Calculations on Ba4CoCuO6 (space group C2/m) with mTASK yield a max. atomic spin moment ms of 2.967 Bohr magnetons.
With rev-vdW-DF2, we obtain for InSe3Y (space group P21/m) a volume per atom of 30.4 Å3/atom.
With HISS, we obtain for AsO8Sc2Ta (space group Cmmm) a conduction-band effective mass of 0.78 m0.
Calculations on rock salt zinc monoxide (space group Fm-3m) (-1% uniaxial strain along [001]) with HSE06 yield a calculated band-gap energy of 2.68 eV. In the lab, unstrained ZnO (phase not stated) shows a band gap of 3.37 eV (intrinsic ZnO).
With r2SCAN+D3(BJ), we obtain for Al2NbO8P (space group Cmmm) a hole eff. mass (directional harmonic avg.) of 1.850 m0.
Calculations on Al4Pd2Zn (space group Cmmm) with optB88-vdW yield a volume per atom of 16.2 Å3/atom.
With HSE06, we obtain for MgLa2YN (space group P4/mmm) a density of states N(E) averaged over approximately EF ± 0.2 eV of 0.929 states/eV per atom, a shear modulus (VRH average) of 26.97 GPa, an aggregate Young's modulus Y (VRH) of 67.89 GPa, an elastic constant C11 of 110.8 GPa, an elastic constant C12 of 37.95 GPa and an elastic constant C13 of 36.21 GPa.
Calculations on NbTiSi (space group I4/mmm) (on the lattice of HfTiSi) with MS0 yield a density of states N(E) averaged over approximately EF ± 0.2 eV of 0.666 states/eV per atom.
With PBEsol, we obtain for AgAuRhY (space group Pmmm) a bulk modulus B of 138 GPa.
With PBEsol, we obtain for LaNi5Al2 (space group I4/mmm) an elastic constant C33 of 173.2 GPa, an elastic constant C44 of 42.45 GPa, an isotropic Poisson ratio (VRH) of 0.348, a speed of sound (longitudinal, polycrystalline) of 5.029 km/s, a polycrystalline shear wave velocity of 2.426 km/s and a Debye temperature from elastic constants of 342.4 K.
Calculations on Ba2MgS2I2 (space group I4/mmm) with SevenNet-0 (machine-learned potential) yield a wavenumber of the lowest-lying optical phonon at the Brillouin zone centre (negative if imaginary) of 45.64 cm^-1.
With r2SCAN, we obtain for cuprite (red copper oxide) (at 2 GPa) a volume per atom of 12.6 Å3/atom. Experiment gives Cu2O (Pn-3m) at ambient pressure a volume of 12.97 Å³/atom (diffraction).